Computed values

compound & space group & system & method & remark & result & expt. \\
\hline
rhombohedral HgIn$_{4}$Sb$_{4}$Te & R3m & - & DFT-PBEsol & - & calculated electronic band gap 0.0 eV & - \\
trigonal Ir$_{7}$Ni$_{2}$ & P$\bar{3}$1m & with the lattice vectors of Co$_{7}$Ni$_{2}$ & DFT-r2SCAN & - & average nearest-neighbour interatomic distance 2.437 Å; mean bond length between the Ir site and its 12 nearest neighbours 2.477 Å & - \\
monoclinic Zr$_{5}$NbC$_{5}$ & C2/m & -0.75% uniaxial strain parallel to [001] & DFT-PBEsol & - & average DOS within approximately ±0.4 eV of the Fermi level 0.333 states/eV per atom; strain energy 0.856 meV atom⁻¹; uniaxial stress (+ tensile, − compressive) -2.724 GPa & - \\
cubic Sc$_{2}$Pd$_{6}$B & Fm$\bar{3}$m & - & vdW-DF2 & doubtful: it includes the strain energy of another functional's geometry & formation enthalpy -0.7 eV per atom & - \\
rhombohedral SrPdF$_{6}$ & R$\bar{3}$ & - & TASK & doubtful & average electron effective mass 3.77 m₀ & - \\
monoclinic In$_{2}$AlN$_{3}$ & Cm & - & SevenNet-0 (machine-learned potential) & - & formation enthalpy -0.4 eV per atom & - \\
AgSi2As3 & Cc & - & DFT-PBEsol & - & formation enthalpy 0.0 eV per atom & - \\
La2Cr2CSi2 & I4/mmm & - & DFT-r2SCAN & - & calculated electronic band gap 0.0 eV & - \\
tetragonal InGaSb$_{2}$ & P4/mmm & +3% strain along the [110] axis, no transverse cell relaxation & PET-OMat-S (machine-learned potential) & - & strain energy 6.985 meV atom⁻¹; uniaxial stress (+ tensile, − compressive) 2.603 GPa & - \\
TlSe-type InGaSe$_{2}$ & - & relaxed from I4cm & DFT-HSE06 & doubtful: it includes the strain energy of another functional's geometry & relative energy vs. the I4/mcm polymorph -33.55 meV atom⁻¹ & - \\
cubic Cs$_{6}$TaNbTe$_{8}$ & P$\bar{4}$3m & - & SCAN & - & harmonic mean of the directional hole effective masses 1.119 m₀ & - \\
tetragonal BaLa$_{2}$Nb$_{2}$O$_{9}$ & I4/mmm & +0.5% uniaxial strain parallel to [100] & DFT-HSE06 & - & calculated electronic band gap 2.9 eV & - \\
trigonal TiNbSe$_{2}$Te$_{2}$ & P3m1 & - & r2SCAN+rVV10 & - & ρ 6.226 g/cm3; average nearest-neighbour interatomic distance 2.643 Å; unit-cell edge length a 3.620 Å; lattice constant c 13.02 Å; mean bond length between the Ti site and its 6 nearest neighbours 2.652 Å & - \\
orthorhombic Ni$_{2}$Cu$_{7}$ & Immm & - & DFT-r2SCAN & - & θ$_{D}$^el 391.8 K & - \\
tetragonal Na$_{3}$TaSe$_{4}$ & I$\bar{4}$2m & - & PET-OMAD-S (machine-learned potential) & - & G$_{VRH}$ 2.06 GPa; Young's modulus E in the Hill approximation 5.96 GPa; elastic stiffness constant C$_{11}$ 22.33 GPa; elastic stiffness constant C$_{12}$ 18.78 GPa; elastic stiffness constant C$_{13}$ 18.23 GPa; elastic stiffness constant C$_{33}$ 22.39 GPa & - \\
trigonal sodium thiochromite & P$\bar{3}$m1 & with the lattice vectors of NaCrSe$_{2}$ & PBEsol+U+SOC & - & maximum site-projected spin moment 3.336 μB; max. abs. orbital moment on a single atom 0.026 μB & unstrained NaCrS2 (O3-type layered, rhombohedral, R-3m): ordered moment 3 μB (for Cr, quoted experimental value) \\
trigonal InGa$_{2}$Al$_{3}$As$_{6}$ & P3m1 & +1.6% uniaxial strain parallel to [11$\bar{2}$0] & MACE-MPA-0+D3(BJ) (machine-learned potential) & - & volume per atom 24 Å³/atom & - \\
tetragonal HfPd$_{2}$Cu & I4/mmm & - & BEEF-vdW & - & volume per atom 16 Å³/atom & - \\
triclinic C$_{16}$H$_{10}$CdN$_{4}$O$_{2}$ & P$\bar{1}$ & - & r2SCAN0 & - & calculated electronic band gap 4.4 eV & - \\
hexagonal ZnPbSi$_{4}$N$_{2}$ & P$\bar{6}$m2 & - & rev-vdW-DF2 & doubtful: it includes the strain energy of another functional's geometry & formation enthalpy 0.1 eV per atom & - \\
monoclinic As$_{3}$N$_{5}$ & C2/c & with the lattice vectors of P$_{3}$N$_{5}$ & DFT-HSE06 & - & calculated smallest valence-to-conduction band gap at the same k-point 4.320 eV & - \\
orthorhombic LaAuO$_{2}$ & Pnnm & +0.5% equibiaxial strain in (010) & HLE17 & - & harmonic mean of the directional hole effective masses 1.290 m₀ & - \\
tetragonal SrMg$_{2}$Hg$_{2}$ & I4/mmm & +1.6% equibiaxial strain in (100) & DFT-r2SCAN & doubtful: the k-mesh, or the interpolation on it, may be too coarse & average DOS within approximately ±0.2 eV of the Fermi level 0.534 states/eV per atom; strain energy 1.131 meV atom⁻¹; average in-plane normal stress (+ tensile, − compressive) 0.312 GPa & - \\
Sr4Hf3O10 & I4/mmm & at 5 GPa & DFT-PBEsol & - & average electron effective mass 0.47 m₀ & - \\